DFT results

Q: What does r2SCAN+rVV10 give for Zn6Sc2SrNa (R3m, No. 160)?
A: The mean surface energy of the equilibrium morphology is 0.55 J m-2, the dominant facet family's share of the equilibrium crystal shape (ECS) area is 68 %, the flatness of the equilibrium crystal habit is 4.18, the particle elongation (Gibbs–Wulff construction) is 1, the sphericity of the Wulff shape is 0.67 and the formation energy at a particle size of 5 nm is -0.133 eV per atom.

Q: What does HSE06 give for ZnCdMg2S4 (Pmn21, No. 31)?
A: The theoretical band gap Eg is 3.55 eV.

Task: estimate the r2SCAN result for Al3Si2 (P4132, No. 213).
Answer: volume per atom 15.0 A^3/atom

Task: estimate the r2SCAN result for the (001) Ru8Ag8O27 surface (P1, No. 1).
Answer: surface energy γ 0.83 J m-2

Q: What does HSE06 give for lithium bismuthate (LiBiO3) (C2/m, No. 12)?
A: The volume per atom is 12.8 A^3/atom.

Q: What does r2SCAN give for SrAl4O7 (P63/m)?
A: The magnetic moment is 0.00 μ_B/atom.

Task: estimate the r2SCAN result for ReV3C3 (I-43m, No. 217).
Answer: modulus of rigidity (G) 184 GPa and Young's modulus (Y) 454 GPa

Task: estimate the r2SCAN result for Ga15V48BC16 (Pmm2, No. 25).
Answer: calculated density 6.46 g/cm3, energy above the lowest-energy combination of other phases 28 meV per atom, atomization energy per atom 5.42 eV per atom and Fermi-level density of states 0.55 per eV per atom

Q: What does r2SCAN give for Be2Fe (P3m1, No. 156)?
A: The E_form is -0.16 eV per atom.

Task: estimate the r2SCAN result for the (010) Al2In2Zn3CdAs4S4 surface (Cmm2, No. 35).
Answer: surface energy γ 0.79 J m-2

Task: estimate the r2SCAN+rVV10 result for CsTa7Ru8Ge2As4Te2 (R-3m).
Answer: volume per atom 19.4 A^3/atom

Task: estimate the r2SCAN result for InHf29N40 (C2/m).
Answer: volume per atom 13.2 A^3/atom

Task: estimate the r2SCAN result for HfY2N3 (P-3m1, No. 164).
Answer: volume per atom 13.4 A^3/atom

Task: estimate the r2SCAN result for a neutral vacant Hf site (VHf) in Pt7Hf6YGe7 (R3, No. 146).
Answer: change in net spin moment caused by a single vacancy 0.00 Bohr magnetons

Q: What does r2SCAN give for Rh2LaP2 (I4/mmm, No. 139)?
A: The E_form is -1.16 eV per atom.

Q: What does the study of a defect (r2SCAN+rVV10, against HSE06's band edges, with one trapped carrier's self-interaction removed) give for Sb substituting for Te (SbTe) in AlCd2Mg4LiTe8 (I-4m2, No. 119)?
A: The defect formation energy at mid-gap under the most favorable growth conditions is 0.93 eV.

Task: estimate the HSE06 result for Rb2PtSe2 (Immm).
Answer: theoretical band gap Eg 2.06 eV

Task: estimate the r2SCAN result for Ag10AuTcP4O16 (I-4, No. 82).
Answer: calculated density 6.15 g/cm3, energy above the lowest-energy combination of other phases 136 meV per atom and atomization energy per atom 4.23 eV per atom

Task: estimate the r2SCAN+rVV10 result for the (110) MoCd8Hg3AsTe8Se3 surface (P1, No. 1).
Answer: surface energy γ 0.34 J m-2

Q: What does r2SCAN+U give for MnMgO3 ilmenite?
A: The maximum magnetic moment on an individual atom is 2.64 Bohr magnetons, the magnetization is 0.72 T and the E(lowest non-FM order) − E(FM) is 2 meV per magnetic atom.
When MnMgO3 (R-3) is measured, the ordered moment is 2.527 μB (for Mn, 3 K, powder neutron diffraction).

Q: What does r2SCAN give for NiSc2As (Amm2, No. 38)?
A: The modulus of rigidity (G) is 66 GPa and the Young's modulus (Y) is 164 GPa.

Task: estimate the r2SCAN result for InBO2 (P-3m1).
Answer: E_form -1.88 eV per atom

Task: estimate the r2SCAN+D4 result for Ti2Nb4N3Cl5F (Cm).
Answer: volume per atom 16.2 A^3/atom

Q: What does r2SCAN give for Cu2BaGeSe2S2 (Ama2, No. 40)?
A: The magnetic moment is 0.00 μ_B/atom.

Q: What does r2SCAN give for HfPt5Ga2 (I4/mmm)?
A: The magnetic moment is 0.00 μ_B/atom.

Q: What does r2SCAN+rVV10 give for IrGd4Te3 (I-43m, No. 217)?
A: The calculated density is 8.61 g/cm3, the energy above the lowest-energy combination of other phases is -2 meV per atom, the atomization energy per atom is 5.48 eV per atom and the Fermi-level density of states is 0.20 per eV per atom.

Task: estimate the r2SCAN result for RuSbAs (Pmn21, No. 31).
Answer: calculated density 8.61 g/cm3, energy above the lowest-energy combination of other phases 23 meV per atom and atomization energy per atom 4.25 eV per atom
Measurements on RuSbAs (loellingite, Pnnm) find a density of 8.45 g/cm³ (298 K).

Q: What does r2SCAN give for a neutral vacant N site (VN) in Ti5ScN3 (Pmn21, No. 31)?
A: The change in net spin moment caused by a single vacancy is 0.00 Bohr magnetons.

Task: estimate the r2SCAN result for the (331) NiMg2Li surface (Fm-3m, No. 225) (no spin).
Answer: electron work function 3.46 eV

Task: estimate the r2SCAN result for ThY7N8 (P4/mmm, No. 123).
Answer: calculated density 6.67 g/cm3, energy above the lowest-energy combination of other phases 3 meV per atom, atomization energy per atom 6.51 eV per atom and Fermi-level density of states 0.12 per eV per atom

Q: What does r2SCAN give for Ni3Mn2Mo3N8 (Cm)?
A: The calculated density is 7.59 g/cm3, the energy above the lowest-energy combination of other phases is 48 meV per atom, the atomization energy per atom is 5.09 eV per atom and the Fermi-level density of states is 0.09 per eV per atom.

Q: What does HSE06 give for α-GeSe (Pnma)?
A: The theoretical band gap Eg is 1.10 eV.
Experimentally, GeSe (Pnma) has a band gap of 1.16 eV (orthorhombic).